Simulation summary

Within PET-MAD-S 1.6 (machine-learned potential), tetragonal Se5 V2 (I4/mmm) is found to have an average volume per atom of 34.0 Å^3/atom.

Within SevenNet-0 (machine-learned potential), Ba2TiRuO6 (Fm-3m) is found to have an average volume per atom of 13.2 Å^3/atom.

orthorhombic Cu3 S1 Se2 (Cmcm) was studied in DFT-PBE, where its bulk modulus B equals 71 GPa.

triclinic Cs2 Li2 O4 Si1 (P-1) was studied in DFT-PBE, where its distance from O to its farthest first-shell neighbor equals 1.690 Å.

Within MACE-MPA-0 (machine-learned potential), Hf4S5Se3 (Cm) is found to have a formation enthalpy of -1.48 eV/atom.

orthorhombic Al2 Mo3 V3 (Pmm2) was studied in DFT (LDA), where its near-Fermi-level density of states (DOS, window half-width ≈ 0.2 eV) equals 1.019 states/eV per atom.

stannite Cu2ZnGeTe4 (under uniaxial strain of -1.5% in the [001] direction) was studied in DFT-PBEsol, where its average volume per atom equals 26.5 Å^3/atom.

A sheet of RuCrCl6 was studied in DFT-r2SCAN, where its calculated energy gap equals 0.00 eV.

Within DFT-PBE, orthorhombic Nb3 Sb2 Ta3 (Pmm2) is found to have an average volume per atom of 18.6 Å^3/atom.

A 2D slab of C2 Sb1 V1 was studied in HSEsol, where its calculated minimum direct energy gap equals 1.978 eV.

Within DFT-r2SCAN, trigonal Bi1 Ga1 O4 (P3_121) is found to have an electron effective mass m* of 0.42 m₀.

Within LAK, Ni2CuSn (Ama2) (+1% biaxial strain in the (001) plane) is found to have a calculated energy gap of 0.00 eV.

Within optB86b-vdW, monoclinic Ge1 Ni4 Si3 (Pm) (constrained to the Pt4GeSi3 lattice) is found to have a near-Fermi-level density of states (DOS, window half-width ≈ 0.2 eV) of 0.404 states/eV per atom.

Within PBE+D3(BJ), WMo2ReS8 (P3m1) (+2.25% biaxial strain in the (0001) plane, other dimensions held) is found to have a mean nearest-neighbour distance of 2.411 Å, a shortest Mo nearest-neighbour distance of 2.416 Å and a distance from Mo to its farthest first-shell neighbor of 2.417 Å.

cubic In2 S1 (Pn-3m) was studied in DFT-PBEsol, where its average volume per atom equals 41.4 Å^3/atom.

Within MACE-MPA-0 (machine-learned potential), Ag2S (Cmcm) (-1% biaxial strain in the (001) plane) (remark: doubtful: it relaxed to a cell whose proportions differ from the given one's by over 8%) is found to have a lowest zone-center optical phonon frequency (negative if imaginary) of 43.09 cm-1.

monoclinic Pt2 Se4 Te2 Ti1 (C2/m) was studied in DFT-PBEsol, where its average volume per atom equals 23.7 Å^3/atom.

Within GFN1-xTB (tight binding), Al2PAs (R3m) (remark: without LO-TO splitting) is found to have a highest Γ-point phonon frequency of 392 cm-1.

monoclinic C2 Ge4 Si5 Sn1 (Cm) (under uniaxial strain of +0.8% in the [100] direction) was studied in DFT (LDA), where its near-Fermi-level density of states (DOS, window half-width ≈ 0.4 eV) equals 0.064 states/eV per atom, its strain energy per atom equals 0.530 meV atom⁻¹ and its applied uniaxial stress (σ > 0 for tension) equals 1.180 GPa.

Within DFT-PBEsol, La3Al3N2O6 (Cm) (+2.4% uniaxial strain along [001]) is found to have a lattice parameter along the a axis of 12.19 Å, a length of lattice vector b of 5.820 Å, a cell parameter along the c axis of 7.328 Å, a crystallographic density Dx of 4.898 g cm⁻³, a mean nearest-neighbour distance of 1.919 Å and a shortest Al nearest-neighbour distance of 1.687 Å.

In experiments on GeS0.25Se0.75 (alloy, Pnma), the band gap is 1.27 eV (nanostructure, diffuse reflectance). Ge4SSe3 (Pm) (+1% uniaxial strain along [100]) was studied in PBEsol0, where its calculated energy gap equals 2.11 eV.

Within DFT-r2SCAN, B6O (R-3m) (-4.5% uniaxial strain along [0001], other dimensions held) is found to have a directionally averaged hole effective mass (harmonic mean) of 0.472 m₀, a strain energy per atom of 24.16 meV atom⁻¹ and an applied uniaxial stress (σ > 0 for tension) of -23.84 GPa.

tetragonal Cl3 H1 Rb4 (I4/mmm) was studied in MS2 (remark: doubtful: it includes the strain energy of another functional's geometry), where its total energy with respect to the P4/mmm-ordered phase equals 0.123 meV atom⁻¹.

Within LDA (VWN), rhombohedral Bi1 S1 Sb1 Te2 (R3m) is found to have a directionally averaged hole effective mass (harmonic mean) of 0.187 m₀.